DFT results

SCAN gives cubic TiSrO3 (Pm-3m) a volume of 12.0 Å^3/atom. As measured, it has a volume of 11.91 Å³/atom (diffraction).

MACE-MPA-0 (machine-learned potential) predicts that ScGaO3 (R3c) has a volume of 11.0 Å^3/atom.